Simulation summary

MgCu3O4 (P3m1) | MACE-MPA-0 (machine-learned potential) | arithmetic mean of the Voigt and Reuss shear moduli: 21.59 GPa | Hill-averaged Young's modulus: 61.29 GPa | elastic stiffness c11: 168.7 GPa | elastic stiffness c12: 130.8 GPa | elastic stiffness c13: 100.2 GPa | elastic stiffness c33: 153.8 GPa
rubidium palladium carbide Rb₂PdC₂ (No. 164) | PET-OMAD-S (machine-learned potential) | arithmetic mean of the Voigt and Reuss shear moduli: 14.29 GPa | Hill-averaged Young's modulus: 37.64 GPa | elastic stiffness c11: 34.98 GPa | elastic stiffness c12: 17.73 GPa | elastic stiffness c13: 10.49 GPa | elastic stiffness c33: 240.5 GPa
palladium nickel silicide PdNi₇Si₈ (No. 6) | MACE-MPA-0 (machine-learned potential) | arithmetic mean of the Voigt and Reuss shear moduli: 70.98 GPa | Hill-averaged Young's modulus: 185.8 GPa
cadmium mercury telluride Cd₆HgTe₇ (No. 160) | Stillinger-Weber (force field) | arithmetic mean of the Voigt and Reuss shear moduli: 19.06 GPa | Hill-averaged Young's modulus: 49.76 GPa | elastic stiffness c11: 70.20 GPa | elastic stiffness c12: 30.05 GPa | elastic stiffness c13: 27.52 GPa | elastic stiffness c33: 72.66 GPa
TiPtS4 (P2/m) | PET-OMAD-S+D3(BJ) (machine-learned potential) | arithmetic mean of the Voigt and Reuss shear moduli: 33.46 GPa | Hill-averaged Young's modulus: 83.78 GPa
In4HfZrSi2O14 (Cm) | SevenNet-l3i5 (machine-learned potential) | arithmetic mean of the Voigt and Reuss shear moduli: 37.93 GPa | Hill-averaged Young's modulus: 102.0 GPa | polycrystalline Poisson's ratio ν (Hill average): 0.344 | polycrystalline longitudinal sound velocity: 5.434 km/s | shear sound speed (polycrystalline): 2.650 km/s | Debye temperature from elastic constants: 366.8 K
GaAs (P63/mmc) | GFN1-xTB (tight binding) | arithmetic mean of the Voigt and Reuss shear moduli: 16.80 GPa | Hill-averaged Young's modulus: 46.40 GPa | energy difference ΔE with respect to the zincblende phase: 255.4 meV/atom [lab value: GaAs (F-43m): shear modulus 46.6 GPa, Young's modulus 116 GPa]
Ba2ZrSnO6 (P4/mmm) | rigid-ion Morse (force field) | arithmetic mean of the Voigt and Reuss shear moduli: 97.80 GPa | Hill-averaged Young's modulus: 245.3 GPa | elastic stiffness c11: 292.9 GPa | elastic stiffness c12: 112.6 GPa | elastic stiffness c13: 89.92 GPa | elastic stiffness c33: 324.2 GPa
4H-SnS₂ (No. 186) | PBE+D3(BJ) | arithmetic mean of the Voigt and Reuss shear moduli: 23.50 GPa | Hill-averaged Young's modulus: 57.74 GPa | elastic stiffness c11: 125.8 GPa | elastic stiffness c12: 32.66 GPa | elastic stiffness c13: 12.34 GPa
Al₃BP₂As₂ (No. 25) | GGA-PBE | arithmetic mean of the Voigt and Reuss shear moduli: 50.49 GPa | Hill-averaged Young's modulus: 126.4 GPa | polycrystalline Poisson's ratio ν (Hill average): 0.251 | estimated Vickers hardness (empirical correlation): 7.625 GPa | polycrystalline longitudinal sound velocity: 6.890 km/s
CaBaF₂Br₂ (No. 160) | SevenNet-l3i5 (machine-learned potential) | arithmetic mean of the Voigt and Reuss shear moduli: 8.08 GPa | Hill-averaged Young's modulus: 22.28 GPa | elastic stiffness c11: 47.22 GPa | elastic stiffness c12: 35.89 GPa | elastic stiffness c13: 14.94 GPa | elastic stiffness c33: 50.73 GPa
SiSn (No. 186) | r²SCAN | arithmetic mean of the Voigt and Reuss shear moduli: 42.45 GPa | Hill-averaged Young's modulus: 104.2 GPa | elastic stiffness c11: 127.1 GPa | elastic stiffness c12: 37.81 GPa | elastic stiffness c13: 24.22 GPa
MgZn5O6 (Cm) | MACE-MPA-0+D3(BJ) (machine-learned potential) | arithmetic mean of the Voigt and Reuss shear moduli: 39.86 GPa | Hill-averaged Young's modulus: 109.1 GPa
Rb₄HCl₃ (No. 123) | PET-MAD-S 1.6 (machine-learned potential) | arithmetic mean of the Voigt and Reuss shear moduli: 9.21 GPa | Hill-averaged Young's modulus: 23.01 GPa | elastic stiffness c11: 26.98 GPa | elastic stiffness c12: 15.00 GPa | elastic stiffness c13: 4.09 GPa | elastic stiffness c33: 37.00 GPa
Cd3Zn3S5Se (Cm) | PET-OMAD-S (machine-learned potential) | arithmetic mean of the Voigt and Reuss shear moduli: 22.66 GPa | Hill-averaged Young's modulus: 60.83 GPa
chromium indium nitride Cr₃InN₄ (No. 221) | GGA-PBE (remark: not the ground state) | arithmetic mean of the Voigt and Reuss shear moduli: 121.5 GPa | Hill-averaged Young's modulus: 304.8 GPa | elastic stiffness c11: 363.7 GPa | elastic stiffness c12: 127.7 GPa | elastic stiffness c44: 124.0 GPa | largest on-site spin moment: 2.522 μB
Ge₄S₃Se (No. 65) | PET-OMat-S (machine-learned potential) | arithmetic mean of the Voigt and Reuss shear moduli: 34.25 GPa | Hill-averaged Young's modulus: 86.36 GPa | polycrystalline Poisson's ratio ν (Hill average): 0.261 | polycrystalline longitudinal sound velocity: 4.770 km/s | shear sound speed (polycrystalline): 2.714 km/s | Debye temperature from elastic constants: 326.7 K
2H-Si | GGA-PBEsol | arithmetic mean of the Voigt and Reuss shear moduli: 60.68 GPa | Hill-averaged Young's modulus: 149.8 GPa | total energy with respect to the diamond structure: 9.71 meV/atom | polycrystalline Poisson's ratio ν (Hill average): 0.234 | estimated Vickers hardness (empirical correlation): 9.163 GPa [lab value: Si (Fd-3m): shear modulus 65.97 GPa (298 K, quasi-isotropic); Si (diamond, Fd-3m): Poisson's ratio 0.27 (single crystal, 300 K), Knoop hardness 1150 kgf/mm² (300 K); Si (phase not stated): Young's modulus 170 GPa (polycrystal, 298 K, polysilicon, uncertainty 10 GPa)]
niobium carbide Nb₅C₆ (No. 193) | PET-OMat-S (machine-learned potential) | arithmetic mean of the Voigt and Reuss shear moduli: 124.3 GPa | Hill-averaged Young's modulus: 317.1 GPa | elastic stiffness c11: 414.6 GPa | elastic stiffness c12: 120.2 GPa | elastic stiffness c13: 169.0 GPa | elastic stiffness c33: 370.3 GPa
GeSb₂O₆ (No. 146), at the lattice parameters of SnSb₂O₆ | GGA-PBEsol | arithmetic mean of the Voigt and Reuss shear moduli: 29.24 GPa | Hill-averaged Young's modulus: 70.46 GPa | elastic stiffness c11: 73.48 GPa | elastic stiffness c12: 36.96 GPa | elastic stiffness c13: -7.84 GPa
rocksalt CdS (No. 225) | GGA-PBEsol | arithmetic mean of the Voigt and Reuss shear moduli: 38.47 GPa | Hill-averaged Young's modulus: 100.2 GPa | E − EWZ: 84.09 meV/atom | polycrystalline Poisson's ratio ν (Hill average): 0.302 | polycrystalline longitudinal sound velocity: 4.710 km/s | shear sound speed (polycrystalline): 2.511 km/s [lab value: CdS (P63mc): longitudinal speed of sound 4.5 km/s (300 K), transverse speed of sound 1.76 km/s; CdS (hexagonal, P63mc): shear modulus 15 GPa (293 K, polycrystal average from single-crystal data), Young's modulus 42 GPa (293 K, polycrystal average from single-crystal data), Poisson's ratio 0.38 (293 K, polycrystal average from single-crystal data)]
Fe₂PtPd₃Ni₂ intermetallic (No. 25) | EAM (force field) | arithmetic mean of the Voigt and Reuss shear moduli: 54.56 GPa | Hill-averaged Young's modulus: 147.5 GPa
In2GaSb3 (I-4m2) | revPBE+D3 | arithmetic mean of the Voigt and Reuss shear moduli: 22.81 GPa | Hill-averaged Young's modulus: 58.62 GPa | elastic stiffness c11: 80.17 GPa | elastic stiffness c12: 20.19 GPa | elastic stiffness c13: 35.55 GPa | elastic stiffness c33: 66.39 GPa
cubic CsSnCl3 (Pm-3m) | PET-OMat-S (machine-learned potential) | arithmetic mean of the Voigt and Reuss shear moduli: 9.29 GPa | Hill-averaged Young's modulus: 24.45 GPa | elastic stiffness c11: 48.10 GPa | elastic stiffness c12: 9.12 GPa | elastic stiffness c44: 5.37 GPa | polycrystalline Poisson's ratio ν (Hill average): 0.316